SrAu2O2 (I4_1/amd)
functional: DFT-PBE
ρ_calc: 9.35 g/cm^3
energy relative to the most stable decomposition products: 144 meV per atom
cohesion energy: 3.89 eV/atom

beta-NaVO3 (Pnma)
functional: DFT-HSE06
calculated direct band gap: 4.71 eV
experiment: NaVO3 (C2/c): band gap 3.1 eV (powder, 295 K, diffuse reflectance)

Fe3O4 (Cmmm)
functional: DFT-r2SCAN
calculated band gap: 0.09 eV

zinc-blende BP
functional: r2SCAN+rVV10
ρ_calc: 2.98 g/cm^3
energy relative to the most stable decomposition products: -305 meV per atom
cohesion energy: 5.42 eV/atom
experiment: density 2.89 g/cm³, cohesive energy 5.04 eV per atom (heats of formation)

AuTeI (P2_1/c)
functional: DFT-PBE
ρ_calc: 6.63 g/cm^3
energy relative to the most stable decomposition products: -36 meV per atom
cohesion energy: 2.40 eV/atom

PbAlF5 (P4/nmm)
functional: r2SCAN+rVV10
B0: 91 GPa

MgHgSiTe4 (I-4)
functional: DFT-HSE06
calculated band gap: 1.46 eV

CaYbHf2O6 (P21/m)
functional: DFT-r2SCAN
V/N: 12.7 Å3/atom

Ca2MnAlO5 (Ima2)
functional: r2SCAN+U
ρ_calc: 3.73 g/cm^3
density of states at the Fermi level: 0.063 per eV per atom

BaMg2P2 (I4/mmm)
functional: DFT-HSE06
calculated band gap: 1.28 eV

B2 LiAu
functional: DFT-PBE
ρ_calc: 11.09 g/cm^3
energy relative to the most stable decomposition products: -89 meV per atom
cohesion energy: 2.87 eV/atom
density of states at the Fermi level: 0.24 per eV per atom

TaMnB3 (Cmcm)
functional: DFT-r2SCAN
V/N: 8.9 Å3/atom

ZrNI (P21/c)
functional: r2SCAN+rVV10
V/N: 24.4 Å3/atom

Cs2SnI6 double perovskite
functional: r2SCAN+rVV10
enthalpy of formation: -1.08 eV/atom

cubic Cs2AgBiI6
functional: DFT-HSE06
calculated direct band gap: 2.38 eV

AgCaF5 (P2_1), non-spin-polarized
functional: DFT-r2SCAN
calculated band gap: 2.21 eV

AgHgF8 (P-1)
functional: DFT-PBE
total magnetic moment per atom: 0.00 Bohr magnetons per atom

V3O7 (P-1)
functional: r2SCAN+U
remark: the magnetic order is undecided
total magnetic moment per atom: 0.10 Bohr magnetons per atom

Li2ReN3 (Cmc2_1)
functional: DFT-PBE
enthalpy of formation: -0.42 eV/atom

SrIr3Si2 (P6/mmm), element: Sr
functional: PET-MAD, harmonic (on a structure that the potential relaxed and DFT didn't)
lowest zone-center optical phonon frequency (MLIP, imaginary shown as negative): 89 cm⁻¹
ω_max(Γ) (MLIP, no LO-TO splitting): 425 cm⁻¹
phonon ω_min over cell-doubling q (ML potential, < 0 if imaginary): -103 cm⁻¹
wavenumber of the largest imaginary mode from a machine-learned force field (written as negative, 0 if absent): -103 cm⁻¹
highest phonon wavenumber calculated with a machine-learning force field: 453 cm⁻¹

NiFeCl4 (Imma)
functional: r2SCAN+rVV10
total magnetic moment per atom: 0.00 Bohr magnetons per atom

TlLuSe2 (R-3m), compare: elements
functional: DFT-PBE
volume per atom (PBE): 28.55 Å3/atom
GGA-PBE formation energy E_form: -1.331 eV/atom

CsCuMo2O8 (P-3m1)
functional: DFT-r2SCAN
ρ_calc: 3.86 g/cm^3
energy relative to the most stable decomposition products: 61 meV per atom
cohesion energy: 5.02 eV/atom

Be2BPN4 (I-4)
functional: DFT-r2SCAN
ρ_calc: 3.33 g/cm^3
energy relative to the most stable decomposition products: 30 meV per atom
cohesion energy: 5.73 eV/atom

KPO2F2 (I4_1)
functional: r2SCAN+rVV10
ρ_calc: 2.63 g/cm^3
cohesion energy: 4.70 eV/atom

KMnO2 (Pmmn)
functional: r2SCAN+U
calculated band gap: 2.52 eV

NbHSe2 (P6_3/mmc)
functional: vdW-DF-cx
calculated isolated monolayer bandgap: 2.11 eV

rhombohedral NiS
functional: DFT-r2SCAN
degree of spin polarisation of a current flowing in the best direction: 0.0 %
max. AM spin splitting: 0.00 eV
avg. altermagnetic splitting ΔE_avg: 0.000 eV

HfOs2Si2 (I4/mmm)
functional: DFT-r2SCAN
total magnetic moment per atom: 0.00 Bohr magnetons per atom

tetragonal chalcocite (Cu2S)
functional: DFT-r2SCAN
mass fraction released as S in the first step: 20.1 %

CsKSc2I6 (P-6)
functional: r2SCAN+rVV10
calculated band gap: 0.00 eV

AgHgSI (P212121)
functional: DFT-HSE06
calculated direct band gap: 2.47 eV